Computed values

- CaZr2Ir2 (I4/mmm, No. 139), (001) biaxial strain, ε = +1.5%: r2SCAN lowest zone-center optical phonon frequency (negative if imaginary) 97.70 cm⁻¹
- Hf2TiGeO8 (C222, No. 21): PBEsol lowest zone-center optical phonon frequency (negative if imaginary) 89.39 cm⁻¹, direction-averaged optical dielectric constant 4.795, directionally averaged long-wavelength refractive index 2.190
- Ca4Ni (Pm-3m, No. 221): PBEsol lowest zone-center optical phonon frequency (negative if imaginary) 73.30 cm⁻¹
- Sc3ZrCu2 (P4/mmm, No. 123): PET-OMat-S (machine-learned potential) lowest zone-center optical phonon frequency (negative if imaginary) 90.96 cm⁻¹
- Eu2GaAl (R3m): r2SCAN+D3(BJ) (remark: doubtful: it relaxed to a cell whose proportions differ from the given one's by over 8%) lowest zone-center optical phonon frequency (negative if imaginary) 73.34 cm⁻¹
- Ba2LuPO6 (Fm-3m, No. 225), (001) biaxial strain, ε = +1.6%: HISS+SOC lowest zone-center optical phonon frequency (negative if imaginary) 137.2 cm⁻¹
- Ti2HfSb (P4/mmm, No. 123): PBEsol lowest zone-center optical phonon frequency (negative if imaginary) 117.3 cm⁻¹, ab-plane electron-phonon resistivity at 300 K 66.45 μΩ·cm, ρph(300 K) along c 53.98 μΩ·cm, electron-phonon coupling parameter 0.569, electronic MFP λe (T = 300 K) 2.307 nm
- Ca4N2HCl (R-3m, No. 166): r2SCAN lowest zone-center optical phonon frequency (negative if imaginary) 68.22 cm⁻¹, direction-averaged optical dielectric constant 4.529, directionally averaged long-wavelength refractive index 2.128, signed birefringence (nε − nω) -0.060
- Cd3STe2 (Imm2, No. 44), (001) biaxial strain, ε = -1%: Stillinger-Weber (force field) lowest zone-center optical phonon frequency (negative if imaginary) 68.27 cm⁻¹
- HfSnPt2Se8 (P2/m): r2SCAN+D3(BJ) lowest zone-center optical phonon frequency (negative if imaginary) -62.47 cm⁻¹
- Ca2RhPdGa (Imm2, No. 44): MACE-MPA-0 (machine-learned potential) lowest zone-center optical phonon frequency (negative if imaginary) 88.05 cm⁻¹
- HfMnCoRh (F-43m): PET-OMat-S (machine-learned potential) lowest zone-center optical phonon frequency (negative if imaginary) 164.4 cm⁻¹
- NaNbSe3 (R-3, No. 148): SOGGA11 lowest zone-center optical phonon frequency (negative if imaginary) -27.77 cm⁻¹
- K2YBiS4 (P2/m, No. 10), +2.25% [100] uniaxial strain: PET-OMAD-S (machine-learned potential) lowest zone-center optical phonon frequency (negative if imaginary) 59.81 cm⁻¹
- ordered HgSe0.4Te0.6 (R3m, No. 160), -0.75% [1-100] uniaxial strain: r2SCAN lowest zone-center optical phonon frequency (negative if imaginary) 15.18 cm⁻¹
- BeHgZn2S4 (R3m, No. 160): PBEsol lowest zone-center optical phonon frequency (negative if imaginary) 28.98 cm⁻¹
- MgZrAg (P6_3/mmc, No. 194): PET-MAD-S 1.6 (machine-learned potential) lowest zone-center optical phonon frequency (negative if imaginary) 71.99 cm⁻¹
- monoclinic NiWO4, (001) biaxial strain, ε = +2%: PBEsol (remark: not the ground state) lowest zone-center optical phonon frequency (negative if imaginary) 93.26 cm⁻¹
- Sb2Se2Te (R-3m, No. 166), -3% [11-20] uniaxial strain: r2SCAN+D3(BJ) lowest zone-center optical phonon frequency (negative if imaginary) 42.43 cm⁻¹
- Rb3InI4 (Cmmm, No. 65): PET-OMat-S (machine-learned potential) lowest zone-center optical phonon frequency (negative if imaginary) 19.02 cm⁻¹
- Ta2FeCoPd4 (Cmmm, No. 65): PET-OMat-S (machine-learned potential) lowest zone-center optical phonon frequency (negative if imaginary) 46.46 cm⁻¹
- RhGa2 (I4/mcm, No. 140): PBEsol lowest zone-center optical phonon frequency (negative if imaginary) 67.86 cm⁻¹
- delafossite PdCoO2 (R-3m, No. 166), +1% [0001] uniaxial strain: r2SCAN lowest zone-center optical phonon frequency (negative if imaginary) 160.4 cm⁻¹, ab-plane electron-phonon resistivity at 300 K 3.280 μΩ·cm, ρph(300 K) along c 907.2 μΩ·cm, electron-phonon coupling parameter 0.060, electronic MFP λe (T = 300 K) 48.39 nm [experimental value: unstrained PdCoO2 (R-3m): resistivity = 1070 μΩ cm (single crystal, along c, 300 K); unstrained PdCoO2 (R-3m): resistivity = 3.05 μΩ cm (in the basal plane, 295 K, ion-beam-patterned bars)]
- CdAlSbSe (R3m): PBEsol lowest zone-center optical phonon frequency (negative if imaginary) 40.99 cm⁻¹